DFT results

DFT (PBEsol) gives theta-TaN an incompressibility of 365 GPa. As measured, TaN (P-6m2) has a bulk modulus of 351 GPa (powder, in situ high-pressure X-ray diffraction).
PET-MAD-S 1.6 (machine-learned potential) gives CdMgS2 (R3m) (remark: without LO-TO splitting) a highest Γ-point phonon frequency of 344 cm⁻¹.
PET-OMAD-S (machine-learned potential) gives Zr2TiC3 (I4/mmm) (remark: without LO-TO splitting) a highest Γ-point phonon frequency of 692 cm⁻¹.
DFT (PBEsol) gives TiWSi (P3m1) a mean density of states in a window of roughly ±0.2 eV centred on E_F of 0.581 states/eV per atom, an average v_F of 2.192 10⁵ m/s, a Drude ħω_p (rms average over x, y and z) of 2.242 eV, a Drude ħω_p (ab-plane component) of 2.137 eV, a c-axis Drude plasma frequency of 2.438 eV and a directionally averaged resistivity–mean free path product of 29.18 10⁻¹⁶ Ω m².